Compound; Symmetry; System; Method; Result; lab value
YSc4InN6; C2/m; -; r²SCAN; "shortest distance from Y to its first shell of neighbours 2.307 Å; longest distance from Y to its first shell of neighbours 2.376 Å"; -
tetragonal TaSi3Ge4; P-4m2, no. 115; -; MACE-MPA-0 (machine-learned potential); lowest optical phonon at the zone centre (negative if imaginary) 45.16 cm⁻¹; -
BC8 Ge; -; at 1 GPa; PBEsol; density of states within about 0.2 eV of the Fermi level 0.192 states/eV per atom; -
rock-salt NaF; Fm-3m, no. 225; +1.5% biaxial strain in the (111) plane; PET-OMat-S (machine-learned potential); "energy relative to the unstrained cell 1.545 meV/atom; mean in-plane stress, positive in tension 1.265 GPa"; -
B3 AlP; -; +0.75% biaxial strain in the (001) plane; PBE; "energy relative to the unstrained cell 0.917 meV/atom; mean in-plane stress, positive in tension 0.932 GPa"; -
tetragonal SrGaNO2; P4/mmm, no. 123; -; PET-OMat-S (machine-learned potential); lowest optical phonon at the zone centre (negative if imaginary) 75.08 cm⁻¹; -
SiO2; P6222; +0.5% biaxial strain in the (0001) plane; non-SCC DFTB (tight binding); "energy relative to the unstrained cell 0.281 meV/atom; mean in-plane stress, positive in tension 0.692 GPa"; -
hexagonal HfZrN2; P-6m2, no. 187; +0.8% biaxial strain in the (0001) plane; PBEsol; "density of states within about 0.2 eV of the Fermi level 0.253 states/eV per atom; energy relative to the unstrained cell 2.559 meV/atom; mean in-plane stress, positive in tension 4.913 GPa"; -
SnSSe; -; two-dimensional (2D) nanosheet; HSE06@PBE; theoretical smallest direct gap 2.154 eV; -
In4TeSe2S; P3m1; -; PBEsol+D3; lowest optical phonon at the zone centre (negative if imaginary) 20.43 cm⁻¹; -
fcc Ni; -; -; PBEsol; "elastic constant C44 145.8 GPa; largest spin moment on one atom 0.644 μB; Poisson's ratio (Hill average) 0.300; longitudinal speed of sound in a polycrystal 6.228 km/s; transverse speed of sound in a polycrystal 3.332 km/s; elastic Debye temperature 507.9 K"; C44 = 118.5 GPa (298 K), ordered moment = 0.6 μB (fcc, for Ni, 0 K, neutron diffraction), Poisson's ratio = 0.3 (annealed), longitudinal speed of sound = 5.6 km/s (isotropic), transverse speed of sound = 3 km/s (polycrystal, 295 K), Debye temperature = 450 K (face-centered cubic, calorimetric, low-temperature specific heat)
hexagonal Sc2LuAlO6; P-6m2, no. 187; at 3 GPa; r²SCAN; "lattice constant a 3.406 Å; lattice constant c 11.70 Å; density 5.480 g/cm³; mean distance to the nearest neighbour 1.997 Å; shortest distance from Al to its first shell of neighbours 1.790 Å; longest distance from Al to its first shell of neighbours 1.966 Å"; -